Computed values

- delafossite CuGaO2: DFT-PBEsol calculated bandgap 0.93 eV [expt.: band gap 2.55 eV (powder, optical absorption)]
- SrTl3, (111) film, about 8 Å thick, with Ca for the outermost Sr: HSEsol calculated bandgap 0.00 eV
- GeSiO4(010) surface (No. 7), slab thickness = 7.1 Å: HSE06@PBE calculated bandgap 4.98 eV
- YCuBC (No. 129): DFT (r2SCAN) calculated bandgap 0.00 eV
- CuNi2Ag3Al2 (Pmm2): HSEsol calculated bandgap 0.00 eV
- BiSF (No. 62), 2D form, 1-layer-thick film: HSE06+D3(BJ) calculated bandgap 2.95 eV
- Pt2Ag3 (No. 139): DFT-PBEsol calculated bandgap 0.00 eV
- Ti3InN(100) surface (No. 12), slab thickness = 13.3 Å: hybrid DFT (HSE06) calculated bandgap 0.00 eV